Calculated properties

According to DFT (LDA), tantalum vanadium carbide (Ta<sub>2</sub>VC<sub>3</sub>) in #164 (remark: doubtful: it includes the strain energy of another functional's geometry) has a formation energy of -0.58 eV per atom. According to DFT-PBEsol, Fe6Co5Ni in Pmmm (+4.5% shear strain between [010] and [100]) has a mean nearest-neighbour distance of 2.384 Å, a shortest Co–X distance (X in the first shell) of 2.379 Å and a longest Co bond length in the first coordination shell of 2.466 Å. At the PET-OMat-S (machine-learned potential) level, trigonal Mg<sub>3</sub>Sb<sub>2</sub> ((11-20) biaxial strain, ε<sub>∥</sub> = +1%, ε<sub>⊥</sub> = 0) shows an E<sub>strained</sub> − E<sub>unstrained</sub> of 1.442 meV/atom and an average in-plane stress (σ<sub>xx</sub> + σ<sub>yy</sub>)/2 (tensile > 0) of 0.864 GPa. According to DFT-PBE, zirconium niobium molybdenum carbide (Zr<sub>2</sub>Nb<sub>2</sub>MoC<sub>5</sub>) in #166 (+3% (11-20) biaxial strain) has a near-Fermi-level density of states (DOS, window half-width ≈ 0.2 eV) of 0.370 states/eV per atom, an E<sub>strained</sub> − E<sub>unstrained</sub> of 34.47 meV/atom and an average in-plane stress (σ<sub>xx</sub> + σ<sub>yy</sub>)/2 (tensile > 0) of 15.14 GPa. According to SevenNet-l3i5 (machine-learned potential), WTi3O8 in C222 (+3% biaxial strain in the (010) plane, other dimensions held) has an E<sub>strained</sub> − E<sub>unstrained</sub> of 26.64 meV/atom and an average in-plane stress (σ<sub>xx</sub> + σ<sub>yy</sub>)/2 (tensile > 0) of 10.78 GPa. According to PBE+U, CrCo<sub>3</sub>Ge<sub>2</sub>O<sub>8</sub> in #74 has a V/N of 10.9 A^3/atom. As measured, AlN (F-43m) has a highest zone-centre phonon of 646 cm⁻¹ (film, infrared spectroscopic ellipsometry). According to DFT-PBEsol, aluminum nitride (AlN) (shear strain of +2.25% between the [0001] and [1-100] directions) (remark: without LO-TO splitting) has a maximum zone-center phonon frequency (no LO-TO splitting) of 715 1/cm. At the SCAN level, hafnium niobium titanium silicide (HfNbTi<sub>2</sub>Si<sub>4</sub>) in #47 shows a near-Fermi-level density of states (DOS, window half-width ≈ 0.2 eV) of 0.497 states/eV per atom. At the DFT-PBE level, AuSn2Sb2 in P-3m1 (at 2 GPa) shows a V/N of 25.1 A^3/atom. At the MACE-MPA-0 (machine-learned potential) level, barium strontium titanium oxide (Ba<sub>2</sub>SrTi<sub>3</sub>O<sub>9</sub>) in #25 (remark: without LO-TO splitting) shows a maximum zone-center phonon frequency (no LO-TO splitting) of 751 1/cm. At the HSE06@PBE level, a sheet of Bi2OTe2 shows an E<sub>vac</sub> − E<sub>CBM</sub> of 4.41 eV. At the DFT-PBEsol level, bismuth aluminum iron oxide (Bi<sub>2</sub>AlFeO<sub>6</sub>) in #146 (remark: not the ground state; without LO-TO splitting) shows a maximum zone-center phonon frequency (no LO-TO splitting) of 672 1/cm. At the optB88-vdW level, tin hafnium oxide (SnHfO<sub>4</sub>) in #113 shows an electron effective mass of 0.41 m_e. At the DFT-PBE level, a two-dimensional crystal of Bi<sub>3</sub>GaSe<sub>3</sub>Te<sub>3</sub> (at the lattice parameters of Bi<sub>3</sub>SbSe<sub>3</sub>Te<sub>3</sub>) shows a valence band maximum below the vacuum level of 5.52 eV. At the rVV10 level, tin cadmium sulfide (SnCdS<sub>2</sub>) in #123 shows a C<sub>33</sub> of 121.7 GPa and a C<sub>44</sub> of 21.90 GPa. At the PET-OMat-S+D3(BJ) (machine-learned potential) level, tungsten molybdenum silicide (WMoSi<sub>4</sub>) in #3 shows a formation energy of -0.50 eV per atom. Experiment gives unstrained Si3N4 (c (cubic), Fd-3m) a band gap of 4.8 eV. At the HSE06@PBE level, β-Si<sub>3</sub>N<sub>4</sub> (-0.8% (10-10) biaxial strain) shows a calculated minimum direct energy gap of 6.148 eV. According to DFT-PBEsol, Ge<sub>6</sub>SSe<sub>2</sub>Te<sub>3</sub> in #12 has a formation energy of -0.17 eV per atom. At the PBE0@PBE level, SnSiO<sub>4</sub> in #216 (at the lattice parameters of GeSiO<sub>4</sub>) shows a calculated minimum direct energy gap of 6.903 eV. At the DFT-r2SCAN level, W<sub>4</sub>Se<sub>5</sub>Te<sub>3</sub> in #156 (remark: doubtful: it includes the strain energy of another functional's geometry) shows a formation energy of -0.36 eV per atom. At the DFT-HSE06 level, tetragonal Ruddlesden-Popper Sr<sub>3</sub>Hf<sub>2</sub>O<sub>7</sub> (at 4.5 gigapascals) shows a calculated minimum direct energy gap of 5.508 eV. At the DFT-PBE level, ZnSiN<sub>2</sub> in #160 (+0.8% (0001) biaxial strain) shows a lattice constant a of 3.114 Å, a c-axis length of 15.61 Å, a volumetric mass density of 4.617 g/cm^3, a mean nearest-neighbour distance of 1.799 Å, a shortest N–X distance (X in the first shell) of 1.666 Å and a longest N bond length in the first coordination shell of 2.129 Å. At the HSE06@PBE level, indium aluminum nitride (In<sub>5</sub>AlN<sub>6</sub>) in #157 shows a calculated E<sub>g</sub> of 1.21 eV. At the DFT-r2SCAN level, theta-CuGa<sub>2</sub> (-1.5% (001) biaxial strain) shows a lowest zone-center optical phonon frequency (negative if imaginary) of 76.76 1/cm.